Computed values

With PBE, we obtain for Ru (Im-3m) a density ρ of 11.80 g/cm³, an average nearest-neighbor distance ⟨d_NN⟩ of 2.644 angstrom, a cell length a of 3.053 angstrom and an average distance from the Ru site to its 8 nearest neighbors of 2.644 angstrom. Measurements on Ru (hcp, P63/mmc) find a density of 12.41 g/cm³ (298 K, uncertain).
Calculations on Ir5Ge2Si3 (P4/mmm, tetragonal) with PBEsol yield a density ρ of 14.46 g/cm³, an average nearest-neighbor distance ⟨d_NN⟩ of 2.572 angstrom, a cell length a of 2.853 angstrom, a lattice parameter c of 16.80 angstrom and an avg. 1NN shell distance (Ir site) of 2.745 angstrom.
With rVV10, we obtain for CuGeO2 (P4/nmm, tetragonal) a density ρ of 5.027 g/cm³, an average nearest-neighbor distance ⟨d_NN⟩ of 1.987 angstrom, a cell length a of 3.778 angstrom, a lattice parameter c of 7.785 angstrom and an average distance from the Cu site to its 4 nearest neighbors of 1.933 angstrom.
Calculations on rock-salt SnSe (Fm-3m) with rev-vdW-DF2 yield a density ρ of 6.012 g/cm³, an average nearest-neighbor distance ⟨d_NN⟩ of 3.011 angstrom, a cell length a of 6.022 angstrom and a shortest distance between tin and a neighbouring atom of 3.011 angstrom. In experiments on it, a = 6.023 Å (NaCl type). In experiments on SnSe (orthorhombic distorted rock salt, Pnma), the density is 6.18 g/cm³ (300 K).
Calculations on WTaC2 (P4/mmm) with PBE yield a density ρ of 14.86 g/cm³, an average nearest-neighbor distance ⟨d_NN⟩ of 2.211 angstrom, a cell length a of 3.127 angstrom, a lattice parameter c of 4.444 angstrom and an average distance from the W site to its 6 nearest neighbors of 2.215 angstrom.
Calculations on L21 GaMnCo2 (uniaxial strain ε = +3% along [110]) with PBEsol yield a density ρ of 8.895 g/cm³, an average nearest-neighbor distance ⟨d_NN⟩ of 2.430 angstrom, a shortest center-to-vertex distance in the Co coordination polyhedron of 2.429 angstrom, a longest Co bond length in the first coordination shell of 2.472 angstrom and an average strain perpendicular to the loading direction of -0.814 %.
With r2SCAN, we obtain for TlCsCl3 (Fm-3m, cubic) (uniaxial strain ε = +2% along [110]) a density ρ of 4.221 g/cm³, an average nearest-neighbor distance ⟨d_NN⟩ of 2.901 angstrom, a shortest center-to-vertex distance in the Cl coordination polyhedron of 2.603 angstrom, a longest Cl bond length in the first coordination shell of 2.987 angstrom and an average strain perpendicular to the loading direction of -0.755 %.
With PBEsol, we obtain for In2Cu2S3Se (C2, monoclinic) a density ρ of 5.114 g/cm³, an average nearest-neighbor distance ⟨d_NN⟩ of 2.350 angstrom, a cell length a of 12.49 angstrom, a unit-cell parameter b of 5.556 angstrom, a lattice parameter c of 5.552 angstrom and a lattice angle β of the conventional cell of 116.3 °.
Calculations on TiMgO3 (I4/mcm, tetragonal) with PBEsol yield a density ρ of 3.862 g/cm³, an average nearest-neighbor distance ⟨d_NN⟩ of 1.982 angstrom, a cell length a of 5.250 angstrom, a lattice parameter c of 7.499 angstrom and an average distance from the Ti site to its 6 nearest neighbors of 1.928 angstrom. In experiments on TiMgO3 (R-3), the density is 3.85 g/cm³.
With r2SCAN+D3(BJ), we obtain for Hf4S2Se3Te3 (P3m1, trigonal) a density ρ of 7.362 g/cm³, an average nearest-neighbor distance ⟨d_NN⟩ of 2.691 angstrom, a cell length a of 3.781 angstrom, a lattice parameter c of 25.47 angstrom and an average distance from the Hf site to its 6 nearest neighbors of 2.711 angstrom.
With PBEsol, we obtain for WTaC (P3m1, trigonal) a density ρ of 16.14 g/cm³, an average nearest-neighbor distance ⟨d_NN⟩ of 2.133 angstrom, a cell length a of 3.073 angstrom, a lattice parameter c of 4.741 angstrom and an average distance from the Ta site to its 3 nearest neighbors of 2.163 angstrom.
With LDA, we obtain for PbAlPt (Imma, orthorhombic) a density ρ of 12.57 g/cm³, an average nearest-neighbor distance ⟨d_NN⟩ of 2.704 angstrom, a cell length a of 5.604 angstrom, a unit-cell parameter b of 6.091 angstrom, a lattice parameter c of 6.644 angstrom and an average distance from the Al site to its 4 nearest neighbors of 2.653 angstrom.
With PBEsol, we obtain for Ge3N4 (I-43d) a density ρ of 5.755 g/cm³, an average nearest-neighbor distance ⟨d_NN⟩ of 1.849 angstrom, a cell length a of 6.812 angstrom and a shortest distance between germanium and a neighbouring atom of 1.849 angstrom. In the lab, Ge3N4 (phase not stated) shows a density of 5.25 g/cm³ (300 K).
Calculations on anti-Ruddlesden-Popper Ca4Sb2O (I4/mmm) with PBE yield a density ρ of 3.836 g/cm³, an average nearest-neighbor distance ⟨d_NN⟩ of 2.697 angstrom, a cell length a of 4.710 angstrom, a lattice parameter c of 16.38 angstrom and an avg. 1NN shell distance (Ca site) of 2.473 angstrom. In the lab, it shows a = 4.677 Å.
Calculations on half-Heusler SnPtHf with LDA yield a density ρ of 13.27 g/cm³, an average nearest-neighbor distance ⟨d_NN⟩ of 2.714 angstrom, a cell length a of 6.269 angstrom and an average distance from the Pt site to its 8 nearest neighbors of 2.714 angstrom. As measured, it has a = 6.31 Å (diffraction).
Calculations on WO3 (Pm-3m, cubic) (ε_biax = +0.8% in the (001) plane) with r2SCAN yield a density ρ of 6.871 g/cm³, an average nearest-neighbor distance ⟨d_NN⟩ of 1.910 angstrom, a shortest center-to-vertex distance in the W coordination polyhedron of 1.901 angstrom, a longest W bond length in the first coordination shell of 1.919 angstrom and an out-of-plane strain normal to (001) of -0.125 %. When unstrained WO3 (monoclinic, P21/c) is measured, the density is 7.2 g/cm³.